Formula, Symmetry, System, Functional, Result, lab value
RuY₂Zn, P4/mmm, -, LDA, density of states within about 0.2 eV of the Fermi level 0.660 states/eV per atom, -
CaGaPdZn, R3m, -, r²SCAN+SOC, density of states within about 0.2 eV of the Fermi level 0.468 states/eV per atom; mean Fermi velocity 6.373 10⁵ m/s, -
tetragonal FLaO, P4/nmm, -, r²SCAN+D3(BJ), volume 16 Å³ per atom, volume 16.32 Å³/atom (diffraction)
BiNbTiV, I4/mmm, "+1% (100) biaxial strain, out-of-plane dimension fixed", PBEsol, lowest optical phonon at the zone centre (negative if imaginary) 69.97 cm⁻¹, -
Be₃SeTe₃Zn, R3m, -, r²SCAN+D3(BJ)-ATM, volume 22 Å³ per atom, -
Ga₄Ir₃Pt, P4/mmm, -, PBEsol, density of states within about 0.2 eV of the Fermi level 0.243 states/eV per atom; shear modulus (Hill average) 59.60 GPa; Young's modulus (Hill average) 164.5 GPa; elastic constant C11 388.4 GPa; elastic constant C12 110.9 GPa; elastic constant C13 195.3 GPa, -
SrCaZrPbO6, R3, -, PBEsol, elastic Debye temperature 435.6 K, -
CGaTaTi, P-3m1, "biaxial ε∥ = -3%, (0001) plane", HISS, volume 13 Å³ per atom, -